Simulation summary

1. ordered AlP0.75Sb0.125As0.125 (R3m, No. 160): PET-OMAD-S (machine-learned potential) average volume per atom 22 Å^3/atom
2. RuPt4 (I4/mmm, No. 139): PET-MAD-S 1.6 (machine-learned potential) average volume per atom 15 Å^3/atom
3. TiCrC2 (R-3m, No. 166): GGA-PBE (remark: doubtful) average volume per atom 9 Å^3/atom
4. K2BiSbO6 (R3): MACE-MPA-0 (machine-learned potential) average volume per atom 17 Å^3/atom
5. In2Sc2GaAlN6 (Cm, No. 8): GGA-PBEsol average volume per atom 13 Å^3/atom
6. GeSiO4 (Cmmm): GGA-PBEsol average volume per atom 9 Å^3/atom
7. In2Ga2SSe3 (P3m1): PET-OMAD-S+D3(BJ) (machine-learned potential) average volume per atom 24 Å^3/atom
8. In2GaAlN4 (Pm): GGA-PBE average volume per atom 13 Å^3/atom
9. TeSe (C2, No. 5): GGA-PBE average volume per atom 31 Å^3/atom
10. Pd3PtSiGe3 (Imm2, No. 44): r2SCAN meta-GGA average volume per atom 15 Å^3/atom
11. ferroelectric orthorhombic zirconium(IV) oxide: GGA-PBEsol average volume per atom 11 Å^3/atom; vs experimental value: volume 11.28 Å³/atom (diffraction)
12. W2SnMoS8 (Pmm2, No. 25): GFN1-xTB (tight binding) average volume per atom 18 Å^3/atom
13. Ti3NbAl2C2 (P3m1, No. 156): GGA-PBE average volume per atom 14 Å^3/atom
14. As2S2Te (I41md): PET-OMat-S+D3(BJ) (machine-learned potential) average volume per atom 25 Å^3/atom
15. WTe2 (Pmn21): PBE+D3(BJ) average volume per atom 25 Å^3/atom
16. W4SeTe7 (Pm): PBE+D3(BJ) average volume per atom 24 Å^3/atom
17. Ag2CuSn (P21/m, No. 11): PET-OMAD-S (machine-learned potential) average volume per atom 17 Å^3/atom
18. C14 Laves phase CaLi2: PET-MAD-S 1.6 (machine-learned potential) average volume per atom 28 Å^3/atom; vs experimental value: volume 28.97 Å³/atom (diffraction)
19. CuRh3 (Pm-3m, No. 221): PET-MAD-S 1.6 (machine-learned potential) average volume per atom 13 Å^3/atom
20. AsPTe3 (C2/m, No. 12): r²SCAN+D3(BJ) average volume per atom 28 Å^3/atom
21. MnCo2Ge (Fm-3m): PET-OMat-S (machine-learned potential) average volume per atom 12 Å^3/atom
22. ZrWGe2Si2 (Amm2, No. 38): GGA-PBE average volume per atom 16 Å^3/atom
23. ordered Mg0.75Zn0.25O (P4/mmm, No. 123): r²SCAN+D4 average volume per atom 9 Å^3/atom
24. AlIn2GaAs2P2 (Cmm2): r2SCAN meta-GGA average volume per atom 24 Å^3/atom
25. In4GaP2As3 (Imm2): PBE+D3(BJ) average volume per atom 26 Å^3/atom
26. ordered YRe2Si0.5Ge0.5C (Amm2, No. 38): MACE-MPA-0 (machine-learned potential) average volume per atom 16 Å^3/atom
27. WPO5 (P4/nmm, No. 129): PET-OMat-S (machine-learned potential) average volume per atom 12 Å^3/atom; vs experimental value: WPO5 (Pna21): volume 13.67 Å³/atom (diffraction)
28. monoclinic AlGaO3: PET-OMAD-S+D3(BJ) (machine-learned potential) average volume per atom 10 Å^3/atom
29. ordered PtNiGe0.5Si0.5 (P3m1, No. 156): GGA-PBEsol average volume per atom 14 Å^3/atom
30. MgHf2O5 (Cmcm, No. 63): GGA-PBE average volume per atom 14 Å^3/atom
31. CeHfN2 (P4/mmm, No. 123): GGA-PBEsol average volume per atom 13 Å^3/atom
32. rock-salt lithium chloride (Fm-3m, No. 225): SevenNet-0+D3(BJ) (machine-learned potential) average volume per atom 16 Å^3/atom; vs experimental value: volume 17.00 Å³/atom (diffraction)